According to HSE06, TiMnRhGe (F-43m) (+1.6% biaxial strain in the (001) plane, other dimensions held) has a calculated minimum direct band gap of 1.423 eV, an E_strain of 10.67 meV/atom and an average of the two in-plane principal stresses (tension taken as positive) of 7.891 GPa.
At the HSE06 level, Al1 Cl6 Cs2 K1 (Fm-3m, no. 225) shows a calculated minimum direct band gap of 6.088 eV.
At the HSE12 level, Cs1 Li1 S1 (P-6m2, no. 187) (constrained to the CsLiSe lattice) shows a calculated minimum direct band gap of 3.539 eV.
At the SOGGA level, Al1 B1 Ga1 In1 P4 (I-4, no. 82) shows a calculated minimum direct band gap of 1.052 eV.
At the LDA level, HgZn3S4 (Cm) shows a calculated minimum direct band gap of 1.311 eV.
At the r2SCAN level, Ge1 Si4 Sn1 (I-4m2, no. 119) ([110], [001] shear strain component = +2.4%) shows a calculated minimum direct band gap of 0.413 eV.
At the r2SCAN+D3(BJ) level, Cd1 Hg4 Te8 Zn3 (R3m, no. 160) shows a calculated minimum direct band gap of 0.228 eV.
According to GW (G0W0@HSE06), H2 N1 Na1 (P21/m, no. 11) has a calculated minimum direct band gap of 5.240 eV.
At the DD-r2SCANH level, BaPbTe2 (R-3m) shows a calculated minimum direct band gap of 2.432 eV.
At the HSE06 level, Au1 Br2 Cl1 Rb4 (P2/m, no. 10) shows a calculated minimum direct band gap of 3.990 eV.
At the r2SCAN+rVV10 level, ScZn3InO6 (R3m) (at 8 GPa) shows a calculated minimum direct band gap of 1.924 eV.
According to HSE06, Bi2O2Te (I4/mmm) (+1.6% biaxial strain in the (001) plane, other dimensions held) has a calculated minimum direct band gap of 1.483 eV, an E_strain of 7.019 meV/atom and an average of the two in-plane principal stresses (tension taken as positive) of 3.366 GPa.
At the LAK level, sphalerite-type CdTe (biaxial ε∥ = +1%, (110) plane) shows a calculated minimum direct band gap of 1.233 eV. When unstrained CdTe (zinc blende, F-43m) is measured, the band gap is 1.5 eV.
According to PBEsol0, Bi3AsS3Te3 (Pm) has a calculated minimum direct band gap of 1.438 eV.
According to HSE06, CsRbTl2Hg2S4 (P2) (-0.5% biaxial strain in the (001) plane) has a calculated minimum direct band gap of 2.232 eV.
According to LDA, Al2 Ga1 N3 (I4/mmm, no. 139) (biaxial ε∥ = -0.8%, (001) plane) has a calculated minimum direct band gap of 3.567 eV. When Al2 Ga1 N3 (alloy, P63mc) is measured, the band gap is 4.87 eV (film, optical transmittance and reflectance).
At the evGW@r2SCAN level, Al5N2P3 (R3m) shows a calculated minimum direct band gap of 1.174 eV.
According to r2SCAN0, orthorhombic SiSe2 (Ibam, no. 72) (at a pressure of 0.5 GPa) has a calculated minimum direct band gap of 3.796 eV.
According to HSE06, Hg4 Mg2 S1 Se5 (Cm, no. 8) (biaxial ε∥ = -0.75%, (100) plane) has a calculated minimum direct band gap of 1.165 eV, an E_strain of 0.707 meV/atom and an average of the two in-plane principal stresses (tension taken as positive) of -0.547 GPa.
At the WC level, scheelite-type CaMoO4 (I41/a, no. 88) shows a calculated minimum direct band gap of 3.409 eV. In the lab, it shows a band gap of 4.5 eV (tetragonal scheelite, single crystal, optical absorption).
According to HSE06, Al4 N1 P2 Sb1 (P-4m2, no. 115) (biaxial ε∥ = -1.6%, (110) plane) has a calculated minimum direct band gap of 0.859 eV, an E_strain of 4.961 meV/atom and an average of the two in-plane principal stresses (tension taken as positive) of -2.667 GPa.
At the DD-r2SCANH level, Bi2 Br1 La1 O4 (P4/mmm, no. 123) (uniaxial strain ε = +0.8% along [100]) shows a calculated minimum direct band gap of 3.361 eV.
According to HSE06, Ge1 O4 Ti1 (P2/c, no. 13) (constrained to the SnGeO4 lattice) has a calculated minimum direct band gap of 3.859 eV.
At the ωB97X level, As1 In1 O4 (Cmmm, no. 65) shows a calculated minimum direct band gap of 6.882 eV.
According to HSE06, Br6 Pd1 Sr1 (R-3, no. 148) has a calculated minimum direct band gap of 1.841 eV.
According to revPBE0+SOC, Cs2 F6 Ti1 (P-3m1, no. 164) (constrained to the Cs2HfF6 lattice) has a calculated minimum direct band gap of 8.030 eV.
According to GW (G0W0@r2SCAN), Ag1 Br2 Rb1 (R-3m, no. 166) has a calculated minimum direct band gap of 4.287 eV.
According to TASK, PbO (Pnma) (-2% biaxial strain in the (100) plane) has a calculated minimum direct band gap of 3.108 eV. Experimentally, unstrained PbO (P4/nmm) has a smallest direct gap of 2.84 eV (300 K, optical absorption).
According to GW (G0W0@PBEsol), O6 Pb1 Sc2 Sn1 (R-3, no. 148) has a calculated minimum direct band gap of 4.699 eV.
According to r2SCAN+SOC, Cd5 S2 Te4 Zn1 (P3m1, no. 156) has a calculated minimum direct band gap of 0.358 eV.
At the DSH level, Ge1 I6 Na2 Sr1 (R3, no. 146) shows a calculated minimum direct band gap of 4.667 eV.
At the HSE06 level, Mg2 O4 Si1 (Cmc21, no. 36) (at a pressure of 5 GPa) shows a calculated minimum direct band gap of 7.074 eV. Experiment gives Mg2 O4 Si1 (forsterite, Pnma) at ambient pressure an optical gap of 7.5 eV (single crystal, onset of absorption, possibly excitonic, band gap may be higher, optical transmission).